DFT results

Ga₃InO₁₆V₄ (C2); SCAN+rVV10; conduction-band effective mass 1.70 m_e
IrRh₂Ta₃ (P4/mmm), neutral tantalum vacancy defect (Vac_Ta) (next to 8 Rh and 4 Ta), 24-atom supercell, elemental reference states; HSE (remark: doubtful: it includes the strain energy of another functional's geometry); formation enthalpy 2.19 eV
antiperovskite InLa₃O; r²SCAN; mean density of states in a window of roughly ±0.4 eV centred on E_F 0.668 states/eV per atom
InBi (indium monobismuthide) (P6̄m2), (112̄0) facet, 15.4 Å thick film; GGA-PBEsol; mean density of states in a window of roughly ±0.2 eV centred on E_F 0.454 states/eV per atom
S₈VZr₃ (R3̄m), freestanding sheet, 1L; r2SCAN+rVV10; cleaving energy 0.27 J/m²
Ni₂VZn (P4/mmm), (110) facet, 9.0 Å thick film; HISS; theoretical band gap 0.00 eV
S₈Sn₃Ti (P3m1), neutral sulfur vacancy defect (Vac_S) (site 1 of 8), 48-atom supercell, elemental reference states; r2SCAN+D3(BJ); formation enthalpy 2.34 eV
Ti2Ta (P6/mmm), (10-11) surface, 9.1 Å film; PET-MAD-S 1.6 (machine-learned potential) (remark: doubtful: the cells may differ in a second way, such as a distortion that only some of them made, so their differences needn't come from the stated change); surface formation energy 2.36 J/m²
AlAsIn₃Sb₃ (P3m1), aluminum-site cadmium (Cd_Al), 1/4 substitution; r²SCAN; mean density of states in a window of roughly ±0.4 eV centred on E_F 0.169 states/eV per atom
ZrO2 (P42/nmc); GGA-PBEsol (remark: doubtful: two programs disagree under PBEsol); Hill-averaged shear modulus G_H 76.92 GPa; polycrystalline Young's modulus (Hill) 203.4 GPa; isotropic Poisson ratio (VRH) 0.322; longitudinal sound velocity v_l (polycrystalline) 6.907 km s⁻¹; transverse wave speed c_T in a polycrystalline solid 3.538 km s⁻¹; elastic Debye temperature θ_D 529.0 K; vs experimental value: Young's modulus = 200 GPa (tetragonal, ceramic), Poisson's ratio = 0.31 (298 K, partially stabilised with 3 mol% Y2O3); ZrO2 (monoclinic, P21/c): shear modulus = 96.3 GPa (polycrystal, 298 K); ZrO2 (phase not stated): longitudinal speed of sound = 7020 m/s (ceramic, sample density 5.70 g/cm3), transverse speed of sound = 3660 m/s (ceramic, sample density 5.70 g/cm3)
AuCs₂CuSe₂ (C2/m), (010) facet, 8.1 Å thick film; GGA-PBEsol; theoretical minimum direct energy gap 0.161 eV
Se₈V₅ (C2/m), neutral selenium-on-vanadium antisite (Se_V) (site 1 of 3), 26-atom supercell; r²SCAN (remark: doubtful); mean density of states in a window of roughly ±0.4 eV centred on E_F 0.365 states/eV per atom; spin polarization ratio near the Fermi energy 79.49 %; total spin magnetic moment of the cell 16.5 μ_B; max. atomic spin moment m_s 1.974 μ_B
FePd2Cu (P4/mmm), neutral O interstitial, 32-atom cell, from the pure elements; SOGGA11 (remark: doubtful: it includes the strain energy of another functional's geometry); formation enthalpy 1.70 eV
OZr₃ (P6₃22), oxygen-site selenium (Se_O), 1/6 substitution; HSE; substitutional energy 4.01 eV
Fe₈Ni (I4/mmm); GGA-PBEsol; transverse wave speed c_T in a polycrystalline solid 3.142 km s⁻¹; elastic Debye temperature θ_D 469.9 K
Y4CS3 (I4/mmm), Cl substituting for S (site 1 of 2), 1 in 12; mBEEF (remark: doubtful: it includes the strain energy of another functional's geometry); substitutional energy 1.37 eV
Zr5Te4 (I4/m), In substituting for Zr (12-fold site), 1 in 15; HSE; substitutional energy 0.91 eV
CaClInO₂ (C2/m); GGA-PBEsol; K_0 50 GPa
HfZr2CN2 (I4/mmm), (001) surface, 13.8 Å film; HSE; theoretical band gap 0.00 eV
InSr₃Zn (Cmcm); r²SCAN; a-axis lattice constant 5.724 Å; b-axis length 22.22 Å; lattice parameter c 5.719 Å; theoretical density 4.046 g/cm³; mean nearest-neighbor separation 3.417 Å; closest atom–atom distance 3.398 Å
beta-diarsenic tritelluride, tellurium-site bromine (Br_Te) (6-fold site), 1/21 substitution; r2SCAN+D3(BJ); a-axis lattice constant 4.069 Å; lattice parameter c 29.51 Å; avg. dopant–NN distance (6 neighbors) 3.119 Å; ΔV/V (per-atom volumes) 0.343 %
Fe₂Ga₃ (P3̄m1); GGA-PBEsol; lowest optical-branch frequency at the BZ center (negative for an imaginary mode) 94.02 1/cm
NiCuAl4 (P-3m1), neutral Cu vacancy, 24-atom cell, from the pure elements; rVV10 (remark: doubtful: it includes the strain energy of another functional's geometry); formation enthalpy 0.78 eV
Cr₂O₃ (chromium sesquioxide) (Immm); GGA-PBEsol (remark: not the ground state); average volume per atom 10.2 Å³/atom; vs experimental value: Cr2O3 (R-3c): volume = 9.62 Å³/atom (diffraction)